Computed values

crystal & symmetry & case & experiment & functional & remark & volume per atom [Å³ per atom] \\
\hline
Sn$_{2}$GeSi$_{2}$ & R3m & +2% biaxial strain in the (0001) plane & - & DFT (LDA) & - & 26 \\
SnTi$_{3}$Se$_{8}$ & P$\bar{4}$ & - & - & DFT (LDA) & - & 26 \\
TiSi$_{2}$C$_{3}$ & Imm2 & - & - & rev-vdW-DF2 & - & 11 \\
GaAlSb$_{2}$ & P3m1 & - & - & WC & - & 29 \\
MgCd2ZnO4 & Pm & +1.6% biaxial strain in the (100) plane & - & MACE-MPA-0 (machine-learned potential) & - & 14 \\
InGaTe$_{2}$ & R3m & - & - & PBE+D3(BJ) & - & 32 \\
In$_{2}$Ga$_{3}$AlAs$_{6}$ & P1 & -1.2% biaxial strain in the (001) plane & - & DFT-PBEsol & doubtful: it relaxed to a cell whose proportions differ from the given one's by over 8% & 24 \\
Th$_{2}$Al & I4/mcm & - & - & r2SCAN+SOC & - & 28 \\
LaScPb & I4/mmm & - & - & DFT-PBE & - & 31 \\
HgZnSSe & Pmm2 & - & - & DFT-PBE & - & 25 \\
In$_{2}$AlGaN$_{4}$ & Cm & +1% biaxial strain in the (100) plane & - & DFT-PBEsol & - & 13 \\
Cd$_{2}$OTe & P3m1 & - & - & DFT-PBE & - & 25 \\
Ge$_{3}$SiO$_{8}$ & C2/m & - & - & DFT-r2SCAN & - & 9 \\
GeBi$_{3}$SbS$_{7}$ & P3m1 & - & - & r2SCAN+rVV10 & - & 25 \\
HfNb$_{2}$GeO$_{8}$ & Cm & - & - & SevenNet-0 (machine-learned potential) & - & 15 \\
Zr$_{3}$Ge$_{3}$N$_{8}$ & Imm2 & +1% uniaxial strain along [001] & - & MACE-MPA-0 (machine-learned potential) & - & 12 \\
Na$_{2}$ZnGe & Cmcm & - & volume = 23.45 Å³/atom (167 K, diffraction) & revPBE & - & 25 \\
Fe$_{2}$CoPd & P$\bar{6}$m2 & - & - & DFT-PBE & - & 13 \\
RuCu9Al2 & P-3m1 & - & - & DFT-r2SCAN & - & 12 \\
Zn$_{2}$STe & R3m & - & - & AM05 & - & 24 \\
PtLi & Pm$\bar{3}$m & - & PtLi (P-6m2): volume = 13.62 Å³/atom (diffraction) & DFT-PBEsol & - & 13 \\
Ca2HfSnTe6 & P-3m1 & at 3 GPa & - & DFT-PBE & - & 30 \\
Hf$_{2}$ZrNb$_{2}$N$_{5}$ & Immm & +1.5% biaxial strain in the (001) plane & - & PET-OMAD-S (machine-learned potential) & - & 11 \\
phenacite-type germanium nitride & - & - & - & DFT-PBEsol & - & 13 \\
Y$_{2}$PF$_{3}$ & Cmmm & at 4 GPa & - & DFT-r2SCAN & - & 23 \\
gamma-titanium aluminide & - & - & - & EAM (force field) & - & 17 \\
Co$_{3}$Ni$_{2}$Si$_{10}$ & Immm & -3% biaxial strain in the (100) plane & - & SevenNet-l3i5 (machine-learned potential) & - & 13 \\
La$_{2}$YScO$_{6}$ & Amm2 & at 5 GPa & - & PET-MAD-S 1.6 (machine-learned potential) & - & 14 \\
TiNbGeSi$_{3}$ & C2 & +1% uniaxial strain along [100] & - & SevenNet-0 (machine-learned potential) & - & 15 \\
Ag$_{2}$CuSn & P$\bar{6}$m2 & at 12 GPa & - & DFT (LDA) & - & 16 \\
Zr$_{3}$CN$_{2}$ & C2/m & C2/m order with 50% unlike pairs & - & DFT-r2SCAN & - & 12 \\
MgAlGaO$_{4}$ & Imma & - & - & MACE-MPA-0 (machine-learned potential) & - & 10 \\